Crystal  Space group  System  experiment  Theory  Remark  Result
monoclinic Rh3K3Te5Se  Cm, monoclinic  -  -  PET-OMat-S (machine-learned potential)  -  transverse speed of sound in a polycrystal 1.900 km/s; elastic Debye temperature 207.9 K
SrNb2Ir2  I4/mmm  -  -  HSE06  -  bulk modulus 145 GPa
cubic CuNi  Pm-3m, cubic  -  -  HSE06  without LO-TO splitting  top optical phonon 263 cm-1
monoclinic NbMoVS6  Cm, monoclinic  +2% biaxial strain in the (001) plane  -  r²SCAN+D3(BJ)  -  volume 18.5 Å³/atom
hexagonal PtTiGe  P6_3mc, hexagonal  -  -  LDA  -  computed band gap 0.00 eV
tetragonal AlPd5Ge  P4/mmm, tetragonal  -  -  optB88-vdW  -  computed band gap 0.00 eV
hexagonal Rh2Cr  P6_3/mmc, hexagonal  -  -  vdW-DF2  -  energy of formation -0.06 eV/atom
rhombohedral FeLa2MgS6  R-3, rhombohedral  -  -  PBEsol+DMFT  -  largest lasting moment of a d shell in the paramagnet 2.186 μB; largest instantaneous moment of a d shell 2.520 μB
rhombohedral Zn3Be2Se4Te  R3m, rhombohedral  -  -  PBEsol  -  energy of formation -0.61 eV/atom
cubic CuPdScMg  F-43m, cubic  -  -  BEEF-vdW  -  density of states within about 0.2 eV of the Fermi level 0.711 states/eV per atom; mean Fermi velocity 5.198 10⁵ m/s
orthorhombic ordered Hg0.25Zn0.75Se0.25Te0.75  Pmm2, orthorhombic  -  -  PBEsol  -  elastic Debye temperature 202.1 K
cubic CuAuLaCa  F-43m, cubic  -  -  r2SCAN  without LO-TO splitting  top optical phonon 175 cm-1
Ca2FeO2F2  I4/mmm  -  -  r2SCAN  -  volume 12.8 Å³/atom
monoclinic In3BAsSb3  Pm, monoclinic  -  -  PBEsol  -  energy of formation 0.20 eV/atom
Sn2ZrS2Se4  P-3m1  on the lattice of Sn2TiS2Se4  -  r²SCAN+rVV10  -  mean distance to the nearest neighbour 2.641 Å; mean distance from the Zr site to its 6 nearest neighbours 2.570 Å
SiSn  P-6m2  at 1 GPa  -  HSE06  -  computed band gap 0.71 eV
rhombohedral ZrMgN2  R-3m, rhombohedral  at 5 GPa  -  PET-OMat-S (machine-learned potential)  -  mean lattice thermal conductivity at 300 K 18.39 W/(m K); lattice thermal conductivity across the c axis at 300 K 20.44 W/(m K); lattice thermal conductivity along the c axis at 300 K 14.28 W/(m K); mean lattice thermal conductivity at 300 K with a single isotope of each element 19.12 W/(m K)
orthorhombic InAu  Pnma, orthorhombic  -  -  PBEsol  without LO-TO splitting  top optical phonon 147 cm-1
Mg5Se2Te3  I-4m2  on the lattice of Mg5S2Te3  -  r2SCAN  -  lowest optical phonon at the zone centre (negative if imaginary) 39.54 cm⁻¹; mean electronic relative permittivity 4.784; long-wavelength refractive index (mean over directions) 2.187; birefringence (extraordinary less ordinary index) -0.002
Mn2P  P4/nmm  -  -  HSE06  not the ground state  net moment 2.94 μB/atom
hexagonal GaAgSc  P-6m2, hexagonal  -0.75% uniaxial strain along [1-100]  -  mBEEF  -  density of states within about 0.2 eV of the Fermi level 0.654 states/eV per atom; mean Fermi velocity 4.588 10⁵ m/s; energy relative to the unstrained cell 0.391 meV/atom; uniaxial stress, positive in tension 0.423 GPa
HfTa2  P-6m2  on the lattice of HfZr2  -  vdW-DF3-opt1  -  computed band gap 0.00 eV
tetragonal Ni2CoFe  P4/mmm, tetragonal  -  -  r2SCAN  -  density of states within about 0.4 eV of the Fermi level 0.583 states/eV per atom; spin polarisation near the Fermi level -55.67 %; largest spin moment on one atom 3.057 μB
orthorhombic Ru2Ge  Immm, orthorhombic  -  -  r²SCAN+SOC  -  energy of formation 0.08 eV/atom
wurtzite gallium phosphide  -  at 1.5 GPa  GaP (wurtzite, P63mc): band gap = 2.13 eV (nanostructure, 4 K)  TASK  -  computed band gap 2.28 eV
tetragonal Ti2RuBe  P4/mmm, tetragonal  -  -  WC  -  density of states within about 0.4 eV of the Fermi level 0.493 states/eV per atom
monoclinic TaZr3Si4  Pm, monoclinic  -  -  MACE-MPA-0 (machine-learned potential)  -  shear modulus (Hill average) 105.6 GPa; Young's modulus (Hill average) 260.9 GPa; Poisson's ratio (Hill average) 0.235; longitudinal speed of sound in a polycrystal 6.636 km/s; transverse speed of sound in a polycrystal 3.907 km/s; elastic Debye temperature 501.3 K
W4GeSi7  Pmm2  -  -  HISS  -  computed band gap 0.00 eV
Ta2AlC MAX phase  P63/mmc  +2.4% biaxial strain in the (10-10) plane  -  SCAN+rVV10  -  volume 14.5 Å³/atom
rhombohedral nickel metasilicate  R3c, rhombohedral  -  -  PET-OMat-S (machine-learned potential)  -  bulk modulus 222 GPa
monoclinic ordered Cs0.5Rb0.5AgBr0.5Cl1.5  Cm, monoclinic  -  -  HSE06  -  computed band gap 3.63 eV
triclinic ordered NbOI0.5Br1.5  P1, triclinic  -  -  CHGNet 0.3.0+D3(BJ) (machine-learned potential)  -  volume 23.5 Å³/atom